Calculated properties

Co in Fm-3m / DFT (r2SCAN) / cell volume per atom: 10.9 Å³ per atom; vs lab value: volume = 11.13 Å³/atom (diffraction)
AgAuO in Cmme / DFT-PBEsol / orientationally averaged effective hole mass (harmonic average): 0.267 m_0
Zr₂Mo in Fmmm / RPBE / computed band-gap energy: 0.00 eV
CsLaZr₂O₆ in Amm2 / DFT-PBE / formation energy: -3.12 eV per atom
In₄P₂SbAs in Pmm2, 2 + 2 superlattice / PET-MAD-S 1.6 (machine-learned potential) / formation energy: -0.31 eV per atom
Cr₂Se₂Te, two-dimensional (2D) nanosheet / rev-vdW-DF2 / formation energy: -0.24 eV per atom
indium(II) sulfide (InS), two-dimensional (2D) nanosheet / r2SCAN+D3(BJ) (remark: doubtful: it includes the strain energy of another functional's geometry) / formation energy: -0.71 eV per atom
PbGeSe₂Te, two-dimensional (2D) nanosheet, two layers, parallel, Se over Te / r2SCAN+SOC / computed band-gap energy: 0.00 eV
calcite-type zinc(II) carbonate / DFT-PBE / orientationally averaged effective hole mass (harmonic average): 1.691 m_0
CuGaSeS in I212121, 1 + 1 superlattice / BLYP (remark: doubtful: it includes the strain energy of another functional's geometry) / formation energy: -0.54 eV per atom
MoTaSe₂S₂ in P6̄m2, 2 + 2 superlattice / r2SCAN+rVV10 (remark: doubtful) / DOS within ~0.4 eV of EF: 0.333 states/eV per atom
molybdenum(IV) sulfide (MoS₂), two-dimensional (2D) nanosheet, two layers, parallel, S over a hollow / hybrid DFT (HSE06) (remark: doubtful) / CBM depth below vacuum: 3.96 eV
TiPtSe₂Te₂ in P3m1, 2 + 2 superlattice / DFT-PBEsol / cell volume per atom: 23.1 Å³ per atom
TiWO₄ in P4̄2₁m, 2 + 2 superlattice / DFT-PBE / volumetric mass density: 7.337 g/cm^3 / mean nearest-neighbor separation: 1.981 angstrom / a-axis length: 4.801 angstrom / unit-cell edge length c: 5.807 angstrom / average distance from Ti to its 6 nearest neighbors: 2.036 angstrom / average distance from W to its 6 nearest neighbors: 1.988 angstrom
Co₂AgPd in P6̄m2, 4 + 4 superlattice / DFT-PBE / magnetization M: 0.99 Bohr magnetons per atom
platinum(IV) sulfide (PtS₂), two-dimensional (2D) nanosheet, two layers, parallel, S over S / PBE+D3(BJ) / computed direct band gap: 1.495 eV